Within r2SCAN meta-GGA, Cs2NiAs2 (space group Cmcm) is found to have a mass density of 4.87 g cm⁻³, a formation energy with respect to competing phases of -44 meV/atom and an atomization energy per atom of 2.90 eV/atom.
SrNb2O6 (space group Pmm2) was studied in r2SCAN meta-GGA, where its net magnetic moment μ equals 0.00 μ_B/atom.
Within r2SCAN meta-GGA, LiVIr2 (space group Fm-3m) is found to have a mass density of 14.44 g cm⁻³, an atomization energy per atom of 5.68 eV/atom and an electronic density of states at the Fermi level N(E_F) of 0.10 per eV per atom.
CaCeF6 (space group Fm-3m) was studied in HSE06 hybrid DFT, where its calculated direct band gap equals 5.54 eV.
SrEuSe2 (space group R-3m) was studied in r2SCAN+rVV10 (remark: the magnetic order is undecided), where its maximum on-site magnetic moment equals 6.85 Bohr magnetons, its spontaneous magnetization equals 0.69 T, its abs((N_↑ − N_↓)/(N_↑ + N_↓)) at E_F equals 98 % and its energy of the lowest non-ferromagnetic order relative to the ferromagnetic state equals 3 meV per magnetic atom.
Within r2SCAN+rVV10, CrOF (space group P-3) is found to have a mass density of 4.53 g cm⁻³, a formation energy with respect to competing phases of 64 meV/atom and an atomization energy per atom of 5.20 eV/atom.
RhSeI (space group F-43m) was studied in HSE06 hybrid DFT, where its calculated band gap equals 1.78 eV.
MnCrO4 (space group P21/c) was studied in HSE06 hybrid DFT, where its calculated direct band gap equals 1.86 eV and its mass density equals 5.14 g cm⁻³.
Within DFT (PBE), Ba2NH (space group R-3m) is found to have a ΔH_f of -0.51 eV/atom.
RbNaO (space group Cmcm) was studied in DD-r2SCANH with spin-orbit coupling, where its calculated band gap equals 3.93 eV.
K2NiF4-type Ba2ZrS4 was studied in r2SCAN meta-GGA, where its V/N equals 28.1 Å^3/atom.
SrBr2·2H2O (space group C2/m) was studied in diffusion Monte Carlo on cohesion (with LDA's fixed nodes, against r2SCAN+rVV10), where its DMC correction to the cohesive energy equals -0.03 eV/atom.
Within DFT (PBE), Rb2NaCuCl4 (space group Fddd) is found to have a V/N of 31.5 Å^3/atom.
Na2Cd (space group Ibam) was studied in r2SCAN+rVV10, where its net magnetic moment μ equals 0.00 μ_B/atom.
Within r2SCAN+rVV10, Rb5I4Br (space group P-6m2) is found to have a formation energy with respect to competing phases of 29 meV/atom and an atomization energy per atom of 2.88 eV/atom.
Ba3Nb2W2O13 (space group I4/mmm) (no spin) was studied in r2SCAN meta-GGA, where its mass density equals 7.19 g cm⁻³, its atomization energy per atom equals 6.41 eV/atom and its electronic density of states at the Fermi level N(E_F) equals 0.25 per eV per atom.
Ni3Fe2GeO8 (space group R3m) was studied in r2SCAN+U, where its maximum on-site magnetic moment equals 3.94 Bohr magnetons, its spontaneous magnetization equals 0.49 T and its energy of the lowest non-ferromagnetic order relative to the ferromagnetic state equals -127.8 meV per magnetic atom.
Within DFT (PBE), BaMnPdAs2 (space group P4/mmm) is found to have a maximum on-site magnetic moment of 3.49 Bohr magnetons, a spontaneous magnetization of 0.00 T, an abs((N_↑ − N_↓)/(N_↑ + N_↓)) at E_F of 0.0 % and an energy of the lowest non-ferromagnetic order relative to the ferromagnetic state of -345 meV per magnetic atom.
NaClF2 (space group C2/m) was studied in r2SCAN meta-GGA, where its modulus of elasticity in shear equals 8.3 GPa and its Young's modulus (Y) equals 23 GPa.
PaO2Cl (space group P-3m1) was studied in r2SCAN+rVV10, where its net magnetic moment μ equals 0.00 μ_B/atom.
NiAg7O2 (space group R-3m) was studied in r2SCAN meta-GGA, where its calculated band gap equals 0.00 eV.
CrNb3N3 (space group Pm-3m) was studied in DFT (PBE), where its maximum on-site magnetic moment equals 2.35 Bohr magnetons, its spontaneous magnetization equals 0.41 T, its abs((N_↑ − N_↓)/(N_↑ + N_↓)) at E_F equals 21 % and its energy of the lowest non-ferromagnetic order relative to the ferromagnetic state equals 84 meV per magnetic atom.
Within r2SCAN+rVV10, KAl(CO3)2 (space group R-3c) is found to have a bulk modulus of 73 GPa.
Fe3Co3Si2 (space group Pn-3m) was studied in r2SCAN meta-GGA, where its maximum on-site magnetic moment equals 2.94 Bohr magnetons, its spontaneous magnetization equals 1.48 T, its abs((N_↑ − N_↓)/(N_↑ + N_↓)) at E_F equals 97 % and its energy of the lowest non-ferromagnetic order relative to the ferromagnetic state equals 148 meV per magnetic atom. Experimentally, Fe1.5Co1.5Si (alloy, Fm-3m) has a saturation moment per atom of 1.405 μB (1.8 K, SQUID magnetometry).